PBEsol run on In, (0001) film, about 8 Å thick, with Ge for the outermost In finished: average DOS within approximately ±0.2 eV of the Fermi level = 0.749 states/eV per atom
HSE06@PBE run on AlCl₃ (space group C2/m) finished: computed band-gap energy = 6.64 eV
PBE run on BP, (101̄0)-cut slab, ~8 Å thick finished: computed minimum vertical band gap = 1.774 eV
PBE run on fluorite-type SrF₂ finished: mean atomic volume = 16.8 Å^3/atom [expt.: volume 15.54 Å³/atom (diffraction)]
PBE run on MoWO₆ (space group Amm2) (remark: doubtful: it includes the strain energy of another functional's geometry) finished: E_f = -2.00 eV atom⁻¹
PBE run on MgCaTe₄ (space group P2₁/c) (remark: doubtful) finished: me* = 0.76 mₑ
TPSS run on Ga₂CuSiN₄ (space group P6̄m2), neutral Si vacancy, calculated in a cell of 32 atoms (remark: doubtful) finished: average DOS within approximately ±0.4 eV of the Fermi level = 0.374 states/eV per atom
PBEsol run on Ga₄InAs₄Sb(112̄0) surface (space group R3m), thickness t = 8.3 Å finished: ⟨dNN⟩ = 2.478 Å, slab thickness between the outermost nuclei = 7.234 Å, shortest nearest-neighbor distance = 2.425 Å
PW91 run on VCuSSe (space group Pmm2), Cd substitutional on vanadium, with 12.5% cadmium finished: average DOS within approximately ±0.4 eV of the Fermi level = 0.386 states/eV per atom, spin polarization around the Fermi energy = 98.54 %, M_tot per cell = 13 μ_B, maximum spin magnetic moment on a single atom = 1.990 μ_B
PBEsol run on Ba-122 (Fe₂BaAs₂), (100)-oriented surface, thickness t = 5.9 Å (remark: doubtful) finished: ⟨dNN⟩ = 2.416 Å, slab thickness between the outermost nuclei = 4.361 Å, shortest nearest-neighbor distance = 2.174 Å
PBE run on h-BN-type MgO(112̄0) surface, thickness t = 10.5 Å finished: VBM depth below vacuum = 5.25 eV [expt.: MgO (Fm-3m): ionisation energy 6.7 eV (MIES)]
PW91 run on SiSn (space group Pmma), S substitutional on Sn, site fraction 1/16 (remark: doubtful: it includes the strain energy of another functional's geometry) finished: ΔE_sub = -0.83 eV
PBEsol run on orthorhombic PtSi (space group Pnma), Zn substitutional on Pt, with 12.5% zinc finished: average DOS within approximately ±0.4 eV of the Fermi level = 0.284 states/eV per atom
LDA run on Al₂InSb₃(112̄0) surface (space group P3m1), thickness t = 6.7 Å finished: VBM depth below vacuum = 4.91 eV
PBEsol run on Ba2TiSnO6 (space group P4/mmm) finished: computed band-gap energy = 2.47 eV
LDA run on GaN (space group P6₃mc), neutral native N interstitial, biaxial ε∥ = +3.6% on (0001), 36 atoms/cell finished: computed energy separation between the highest filled and lowest empty states = 0.086 eV